Calculated properties

[DFT-LDA] Al6PAs2Sb3 (P3m1), +2.25% biaxial strain in the (0001) plane: computed band gap = 0.4 eV
[PBE+D3] BaIn2 (P4/nmm) (remark: without LO-TO splitting): highest zone-center phonon = 125 cm-1
[GGA-PBEsol] Ti7NiSi8 (Cm), (100) biaxial strain, ε∥ = +1.6%, ε⊥ = 0: density of states within about 0.4 eV of the Fermi level = 0.535 states/eV per atom, energy relative to the unstrained cell = 7.243 meV/atom, mean in-plane stress, positive in tension = 5.139 GPa
[DFT-LDA] MoSnSe4 (P2/m): density of states within about 0.2 eV of the Fermi level = 0.553 states/eV per atom, shear modulus (Hill average) = 27.78 GPa, Young's modulus (Hill average) = 70.27 GPa
[AM05] TaNi3Cu3Ga (Pmmm), at 8 GPa: density of states within about 0.2 eV of the Fermi level = 0.910 states/eV per atom
[r²SCAN+D3(BJ)] TaSnS4 (P2/m): density = 5.401 g/cm³, mean distance to the nearest neighbour = 2.484 Å, lattice constant a = 5.777 Å, lattice constant b = 3.530 Å, lattice constant c = 6.451 Å, β of the conventional cell = 90.94 °
[GGA-PBEsol] ordered ScIn0.5Ga0.5O3 (R3), biaxially strained by -2% in the (11-20) plane (remark: doubtful): hole mass (harmonic mean over directions) = 1.841 m_e
[GGA-PBE] Ba3MgP2O (P4/mmm): electron effective mass = 0.21 m_e
[r²SCAN+rVV10] ordered InSe0.5S0.5 (P-6m2): hole mass (harmonic mean over directions) = 0.282 m_e
[DFT-LDA] KTlCr2F6 (Fm-3m): magnetic moment = 0.8 μB/atom
[GGA-PBE] Mn2OSe (R-3m), pressure: 10 GPa: density of states within about 0.2 eV of the Fermi level = 0.499 states/eV per atom, mean Fermi velocity = 3.285 10⁵ m/s, spin polarisation near the Fermi level = -28.32 %, largest spin moment on one atom = 3.479 μB
[r²SCAN] Ti9Nb (P-6m2), at 5 GPa: change in volume = -3.733 %
[DFT-LDA] dhcp Al: lowest optical phonon at the zone centre (negative if imaginary) = 81.77 cm⁻¹
[PBE0] ordered W0.5Mo0.5S2 (P-6m2), ε = +2% along [11-20], all other strain components zero: computed band gap = 2.0 eV [observed: unstrained W0.5Mo0.5S2 (alloy, P63/mmc): band gap = 1.4 eV (photoluminescence at ambient conditions)]
[optB88-vdW] Mg5ZnO6 (Cmmm), pressure: 7.5 GPa: electron effective mass = 0.34 m_e
[GGA-PBEsol] Pb2FeTaO6 (P4/mmm), +3.6% shear strain between [110] and [001] (remark: not the ground state): magnetic moment = 0.4 μB/atom
[HSE06@PBE] S (R-3): computed smallest direct gap = 3.033 eV
[GGA-PBE] Ta3Nb5N8 (Imm2), -2.4% uniaxial strain along [001]: longest distance from Nb to its first shell of neighbours = 2.228 Å, mean transverse strain = 0.598 %
[DFT-LDA] Ge2Sc2Te5 (P-3m1), ε = +3% along [1-100], all other strain components zero: hole mass (harmonic mean over directions) = 0.572 m_e, energy relative to the unstrained cell = 6.428 meV/atom, uniaxial stress, positive in tension = 2.457 GPa
[GGA-PBEsol] 24R-SiC (R3m), +1.5% biaxial strain in the (0001) plane: electron effective mass = 0.42 m_e [observed: unstrained SiC (alpha, wurtzite, P63mc): electron mass = 0.6 m_e (300 K)]
[TPSS] TaHfC2 (R-3m): density of states within about 0.2 eV of the Fermi level = 0.272 states/eV per atom, mean Fermi velocity = 7.611 10⁵ m/s
[WC] ordered In0.25Al0.75P (R3m): hole mass (harmonic mean over directions) = 0.336 m_e
[WC] ZrNb2MoN4 (P2/m): computed band gap = 0.0 eV
[HSE] Cd4Hg2STe5 (P3m1), +2% uniaxial strain along [0001]: computed smallest direct gap = 0.153 eV
[GGA-PBEsol] MgCd2S3 (Imm2): static dielectric constant = 8
[PET-MAD-S 1.6 (machine-learned potential)] K2Zn3P2Br2 (Ima2), +4.5% shear deformation between [001] and [100] (remark: doubtful): energy relative to the unstrained cell = -2.425 meV/atom, shear stress = -0.114 GPa
[LAK] BaFe2HfO6 (P4/mmm): magnetic moment = 0.9 μB/atom
[GGA-PBE] Mg6As2BiSb (Aem2): density of states within about 0.4 eV of the Fermi level = 0.041 states/eV per atom, energy relative to the Fmm2 order = -13.86 meV/atom
[PET-OMAD-S (machine-learned potential)] BeLa3PS4 (P-43m), biaxially strained by +2.4% in the (111) plane: energy relative to the unstrained cell = 7.878 meV/atom, mean in-plane stress, positive in tension = 2.114 GPa
[DFT-LDA] Hf3Pt (P63/mmc), pressure: 10 GPa: density of states within about 0.2 eV of the Fermi level = 0.955 states/eV per atom
[SevenNet-l3i5 (machine-learned potential)] L12 Pd3Sn: volume = 17 Å³/atom [observed: volume = 15.71 Å³/atom (diffraction)]
[r²SCAN] ordered In0.25Ga0.75As (Amm2), biaxially strained by +1.5% in the (001) plane: lowest optical phonon at the zone centre (negative if imaginary) = 53.43 cm⁻¹